{"formula": "Ga3PAsSb", "sg": "Pmn21", "xc": "r²SCANh", "calculated largest eigenvalue gap in the neighborhood of the Fermi level [eV]": 0.981, "calculated electronic gap between occupied and empty levels [eV]": 0.981}
{"formula": "Sc3VO7", "sg": "C2221", "case": "zirconium replacing vanadium, 1 in 4", "xc": "DFT-PBEsol", "calculated largest eigenvalue gap in the neighborhood of the Fermi level [eV]": 1.683, "calculated electronic gap between occupied and empty levels [eV]": 0.000}
{"formula": "RbZn2BO3Br2", "sg": "R32", "case": "neutral missing bromine atom, 36-atom cell", "xc": "r²SCAN0", "calculated largest eigenvalue gap in the neighborhood of the Fermi level [eV]": 3.293, "calculated electronic gap between occupied and empty levels [eV]": 2.382, "net spin magnetisation per cell [μ_B]": 1, "maximum local spin moment [μ_B]": 0.117, "experimental value": "undoped RbZn2BO3Br2 (R32): optical gap 5.79 eV (UV absorption edge)"}
{"formula": "Ba2Mg2Sb3", "sg": "P-1", "case": "neutral H interstitial, 28-atom cell", "xc": "DFT-PBEsol", "remark": "doubtful", "calculated largest eigenvalue gap in the neighborhood of the Fermi level [eV]": 0.205}
{"formula": "MgZnO2", "sg": "P-4m2", "case": "neutral magnesium-on-zinc antisite defect, 32-atom cell", "xc": "HISS", "calculated largest eigenvalue gap in the neighborhood of the Fermi level [eV]": 4.569, "calculated electronic gap between occupied and empty levels [eV]": 4.569, "experimental value": "Mg0.5Zn0.5O (alloy): band gap 4.5 eV (film)"}
{"formula": "In2Ga4Te3S3", "case": "antimony replacing tellurium (next to 1 Ga and 2 In) in a sheet, 11.1% Sb", "xc": "vdW-DF-C09", "calculated largest eigenvalue gap in the neighborhood of the Fermi level [eV]": 0.942, "calculated electronic gap between occupied and empty levels [eV]": 0.000}
{"formula": "scheelite-type BaWO4", "sg": "I41/a", "case": "iron replacing tungsten, 1 in 4", "xc": "vdW-DF2", "remark": "doubtful", "calculated largest eigenvalue gap in the neighborhood of the Fermi level [eV]": 1.460}
{"formula": "Sb4Te2Se", "sg": "C2/m", "xc": "B1WC", "remark": "doubtful", "calculated largest eigenvalue gap in the neighborhood of the Fermi level [eV]": 0.264, "calculated electronic gap between occupied and empty levels [eV]": 0.264}
{"formula": "Zr2TiSe6", "sg": "P-3m1", "xc": "r²SCAN+D3(BJ)", "calculated largest eigenvalue gap in the neighborhood of the Fermi level [eV]": 0.212, "calculated electronic gap between occupied and empty levels [eV]": 0.212}
{"formula": "ZnSiSb2", "sg": "I-42d", "xc": "hybrid DFT (HSE06)", "calculated largest eigenvalue gap in the neighborhood of the Fermi level [eV]": 1.220, "calculated electronic gap between occupied and empty levels [eV]": 1.220}
{"formula": "CdIn2GeO6", "sg": "R3", "xc": "hybrid DFT (HSE06)", "calculated largest eigenvalue gap in the neighborhood of the Fermi level [eV]": 2.659, "calculated electronic gap between occupied and empty levels [eV]": 2.659}
{"formula": "Cu3N", "sg": "Pm-3m", "xc": "hybrid DFT (HSE06)", "calculated largest eigenvalue gap in the neighborhood of the Fermi level [eV]": 0.881, "calculated electronic gap between occupied and empty levels [eV]": 0.881, "experimental value": "band gap 1.75 eV"}
{"formula": "GaAl6P4As3", "sg": "Imm2", "xc": "hybrid DFT (HSE06)", "calculated largest eigenvalue gap in the neighborhood of the Fermi level [eV]": 1.802, "calculated electronic gap between occupied and empty levels [eV]": 1.802}
{"formula": "sodalite-type Cd4Al6O12S", "case": "neutral helium interstitial, 46-atom cell", "xc": "DD-r²SCANH", "calculated largest eigenvalue gap in the neighborhood of the Fermi level [eV]": 6.089, "calculated electronic gap between occupied and empty levels [eV]": 6.089}
{"formula": "Cu3PSe4", "sg": "Pmn21", "case": "mercury replacing copper (site 1 of 2), 1 in 12", "xc": "hybrid DFT (HSE06)", "calculated largest eigenvalue gap in the neighborhood of the Fermi level [eV]": 0.655, "calculated electronic gap between occupied and empty levels [eV]": 0.000, "experimental value": "undoped Cu3PSe4 (Pmn21): band gap 1.35 eV (optical band gap)"}
{"formula": "Rb3KZn2Sn2", "sg": "Pm", "case": "cesium replacing rubidium (site 3 of 3), 1 in 12", "xc": "hybrid DFT (HSE06)", "calculated largest eigenvalue gap in the neighborhood of the Fermi level [eV]": 0.793, "calculated electronic gap between occupied and empty levels [eV]": 0.793}
{"formula": "GaAl6P7", "sg": "R3", "case": "neutral missing aluminum atom (site 2 of 2), 28-atom cell", "xc": "DFT-PBEsol", "remark": "doubtful: the moment doesn't fit the electron count, so bands are partly filled on this k-mesh", "calculated largest eigenvalue gap in the neighborhood of the Fermi level [eV]": 1.163, "calculated electronic gap between occupied and empty levels [eV]": 0.000}
{"formula": "rock-salt SrO", "sg": "Fm-3m", "case": "Br substituting for O, 1 in 16", "xc": "DSH", "calculated largest eigenvalue gap in the neighborhood of the Fermi level [eV]": 5.372, "calculated electronic gap between occupied and empty levels [eV]": 0.000, "experimental value": "undoped SrO (Fm-3m): band gap 5.7 eV"}
{"formula": "CuPN2", "sg": "I-42d", "xc": "DFT (LDA)", "calculated largest eigenvalue gap in the neighborhood of the Fermi level [eV]": 1.846, "calculated electronic gap between occupied and empty levels [eV]": 1.846}
{"formula": "Na4NiTeO6", "sg": "P-1", "case": "neutral Na vacancy (site 1 of 5), 48-atom cell", "xc": "hybrid DFT (HSE06)", "calculated largest eigenvalue gap in the neighborhood of the Fermi level [eV]": 2.744, "calculated electronic gap between occupied and empty levels [eV]": 0.457, "net spin magnetisation per cell [μ_B]": 7, "maximum local spin moment [μ_B]": 1.731}
{"formula": "ScAlN2", "sg": "C2/m", "xc": "LAK", "calculated largest eigenvalue gap in the neighborhood of the Fermi level [eV]": 1.455, "calculated electronic gap between occupied and empty levels [eV]": 1.455}
{"formula": "RbKI2O6", "sg": "Pm", "case": "neutral missing oxygen atom (1-fold site), 30-atom cell", "xc": "hybrid DFT (HSE06)", "calculated largest eigenvalue gap in the neighborhood of the Fermi level [eV]": 3.285, "calculated electronic gap between occupied and empty levels [eV]": 3.285}
{"formula": "MgCd3SeTe3", "sg": "Amm2", "case": "antimony replacing selenium, 1 in 4", "xc": "hybrid DFT (HSE06)", "calculated largest eigenvalue gap in the neighborhood of the Fermi level [eV]": 1.333, "calculated electronic gap between occupied and empty levels [eV]": 0.000}
{"formula": "Sc3InGaN5", "sg": "R3m", "case": "neutral oxygen interstitial, 40-atom cell", "xc": "hybrid DFT (HSE06)", "calculated largest eigenvalue gap in the neighborhood of the Fermi level [eV]": 1.735, "calculated electronic gap between occupied and empty levels [eV]": 1.735}